Simulation summary

PET-OMat-S (machine-learned potential) run on hexagonal Ni₂Si finished: average volume per atom = 10.9 Å^3/atom [measured: volume 10.22 Å³/atom (diffraction)]
r2SCAN+D3(BJ) run on GaAs₅Se₆Te₃ (P3m1, #156), biaxial ε∥ = -3%, (0001) plane finished: perpendicular strain ε⊥ along the (0001) normal = 3.102 %